Calculated properties

With r²SCAN, we obtain for a zirconium dopant on a tin site (ZrSn) in K2NiF4-type barium orthostannate (site fraction 1/5) a theoretical largest eigenvalue gap in the neighborhood of the Fermi level of 3.782 eV and a theoretical energy gap between occupied and unoccupied states of 3.782 eV.
With vdW-DF3-opt2, we obtain for orthorhombic AgCNS a theoretical largest eigenvalue gap in the neighborhood of the Fermi level of 2.128 eV and a theoretical energy gap between occupied and unoccupied states of 2.128 eV. In experiments on AgCNS (C2/c), the band gap is 3.4 eV (powder, nanostructure, diffuse reflectance).
Calculations on Ga2Al2AsSb3 [Pm] with PBEsol yield a theoretical largest eigenvalue gap in the neighborhood of the Fermi level of 0.365 eV and a theoretical energy gap between occupied and unoccupied states of 0.365 eV.
With HSE06, we obtain for I substituting for Cl (next to 1 Mn) in Rb2MnCl4 [I4/mmm] (1 in 16) a theoretical largest eigenvalue gap in the neighborhood of the Fermi level of 4.920 eV, a theoretical energy gap between occupied and unoccupied states of 4.920 eV, a net magnetic moment of the simulation cell (spin only) of 0.000 Bohr magnetons and a maximum spin magnetic moment on a single atom of 4.595 Bohr magnetons.
Calculations on CsMg4SbBi2 [P4/mmm] with vdW-DF-C09 yield a theoretical largest eigenvalue gap in the neighborhood of the Fermi level of 0.839 eV and a theoretical energy gap between occupied and unoccupied states of 0.839 eV.
Calculations on Co substituting for S (site 2 of 2) in S [P32] (1 in 27) with ωB97X yield a theoretical largest eigenvalue gap in the neighborhood of the Fermi level of 6.675 eV, a theoretical energy gap between occupied and unoccupied states of 6.675 eV, a net magnetic moment of the simulation cell (spin only) of 3 Bohr magnetons and a maximum spin magnetic moment on a single atom of 2.449 Bohr magnetons. When undoped S (Fddd) is measured, the band gap is 2.6 eV (300 K).
Calculations on an iron dopant on a magnesium site (FeMg) in wurtzite-stannite MgCu2SiSe4 (site fraction 1/8) with r²SCAN+rVV10 yield a theoretical largest eigenvalue gap in the neighborhood of the Fermi level of 0.810 eV and a theoretical energy gap between occupied and unoccupied states of 0.810 eV.
Calculations on cesium copper tribromide [C222_1, No. 20] with PBEsol yield a theoretical largest eigenvalue gap in the neighborhood of the Fermi level of 2.556 eV and a theoretical energy gap between occupied and unoccupied states of 0.270 eV. When it is measured, the band gap is 1.8 eV (orthorhombic, face-sharing octahedral dimers, powder, 300 K, diffuse reflectance UV-Vis).
With HSE06, we obtain for a neutral Y vacancy in Y2ScGaN4 [C2/m] (32-atom cell) (remark: doubtful: the moment doesn't fit the electron count, so bands are partly filled on this k-mesh) a theoretical largest eigenvalue gap in the neighborhood of the Fermi level of 0.775 eV, a theoretical energy gap between occupied and unoccupied states of 0.000 eV, a net magnetic moment of the simulation cell (spin only) of 2.75 Bohr magnetons and a maximum spin magnetic moment on a single atom of 0.687 Bohr magnetons.
With r²SCAN+D3(BJ), we obtain for an aluminum dopant on a gallium site (AlGa) (next to 4 Sb) in Ga7P2As2Sb3 [P1, No. 1] (site fraction 1/14) a theoretical largest eigenvalue gap in the neighborhood of the Fermi level of 0.426 eV and a theoretical energy gap between occupied and unoccupied states of 0.426 eV.
With HSE06, we obtain for a silicon dopant on a gallium site (SiGa) (site 2 of 3) in Ga3Al5Sb8 [R3m, No. 160] (11.1% Si substitution) a theoretical largest eigenvalue gap in the neighborhood of the Fermi level of 0.633 eV and a theoretical energy gap between occupied and unoccupied states of 0.000 eV.
With MN15, we obtain for a platinum dopant on a selenium site (PtSe) (site 2 of 2) in 2H epsilon-gallium selenide (6.25% Pt substitution) a theoretical largest eigenvalue gap in the neighborhood of the Fermi level of 2.400 eV and a theoretical energy gap between occupied and unoccupied states of 2.400 eV. Measurements on undoped GaSe (P-6m2) find a band gap of 2.0 eV (300 K).
With HSE06, we obtain for an arsenic dopant on a bismuth site (AsBi) in SrBiNO5 [P1, No. 1] (site fraction 1/4) a theoretical largest eigenvalue gap in the neighborhood of the Fermi level of 3.192 eV and a theoretical energy gap between occupied and unoccupied states of 3.192 eV.
Calculations on an aluminum dopant on a vanadium site (Al_V) in shcherbinaite (vanadium pentoxide) (site fraction 1/8) with HSE06 yield a theoretical largest eigenvalue gap in the neighborhood of the Fermi level of 2.733 eV, a theoretical energy gap between occupied and unoccupied states of 2.733 eV, a net magnetic moment of the simulation cell (spin only) of 2 Bohr magnetons and a maximum spin magnetic moment on a single atom of 1.363 Bohr magnetons. In experiments on undoped V2O5 (Pmmn), the band gap is 2.3 eV.
With GW (G0W0 from HSE06), we obtain for the neutral chlorine vacancy (VCl) in laurionite-type BaHOCl (periodic cell with 32 atoms) a theoretical largest eigenvalue gap in the neighborhood of the Fermi level of 4.164 eV and a theoretical energy gap between occupied and unoccupied states of 2.407 eV.
With GW (G0W0 from r²SCAN), we obtain for the neutral strontium vacancy (Vac_Sr) (site 1 of 2) in Sr3VN3 [Cmcm, No. 63] (periodic cell with 28 atoms) (remark: doubtful) a theoretical largest eigenvalue gap in the neighborhood of the Fermi level of 1.028 eV and a theoretical energy gap between occupied and unoccupied states of 1.028 eV.
With HSEsol, we obtain for the neutral iodine vacancy (VI) (site 1 of 6) in InAlI4 [P2_1/m, No. 11] (periodic cell with 24 atoms) a theoretical largest eigenvalue gap in the neighborhood of the Fermi level of 1.163 eV, a theoretical energy gap between occupied and unoccupied states of 1.163 eV, a net magnetic moment of the simulation cell (spin only) of 1 Bohr magnetons and a maximum spin magnetic moment on a single atom of 0.215 Bohr magnetons.
Calculations on an oxygen dopant on a sulfur site (OS) (site 1 of 2) in Ag2HgSnS3Se [Cm, No. 8] (site fraction 1/12) with HSE03 yield a theoretical largest eigenvalue gap in the neighborhood of the Fermi level of 0.514 eV and a theoretical energy gap between occupied and unoccupied states of 0.514 eV.
Calculations on the neutral cadmium vacancy (VCd) in Pb2Cd2SnSe5 [C2/m, No. 12] (periodic cell with 30 atoms) with HSE06 (remark: doubtful) yield a theoretical largest eigenvalue gap in the neighborhood of the Fermi level of 0.323 eV.
With PBEsol, we obtain for a sulfur dopant on a chlorine site (SCl) (site 1 of 2) in Rb4HCl3 [Cmmm, No. 65] (site fraction 1/12) a theoretical largest eigenvalue gap in the neighborhood of the Fermi level of 3.602 eV and a theoretical energy gap between occupied and unoccupied states of 0.000 eV.
With HISS, we obtain for a silicon dopant on a lithium site (SiLi) in ferroelectric lithium niobate (25% Si substitution) a theoretical largest eigenvalue gap in the neighborhood of the Fermi level of 3.307 eV, a theoretical energy gap between occupied and unoccupied states of 1.869 eV, a net magnetic moment of the simulation cell (spin only) of 3 Bohr magnetons and a maximum spin magnetic moment on a single atom of 1.191 Bohr magnetons. When undoped LiNbO3 (trigonal, R3c) is measured, the band gap is 4.2 eV (single crystal).
Calculations on a neutral gallium self-interstitial (Ga_i) in CsSnGaF6 [P1, No. 1] (periodic cell with 27 atoms) with PBEsol yield a theoretical largest eigenvalue gap in the neighborhood of the Fermi level of 1.560 eV and a theoretical energy gap between occupied and unoccupied states of 0.541 eV.
Calculations on a sulfur dopant on an arsenic site (SAs) in Hg3As2Cl2 [P-1, No. 2] (site fraction 1/10) with HSE06+D3(BJ) (remark: doubtful) yield a theoretical largest eigenvalue gap in the neighborhood of the Fermi level of 0.393 eV.
With HISS, we obtain for Ga3AlSe4 [P6_3mc, No. 186] a theoretical largest eigenvalue gap in the neighborhood of the Fermi level of 2.083 eV and a theoretical energy gap between occupied and unoccupied states of 2.083 eV.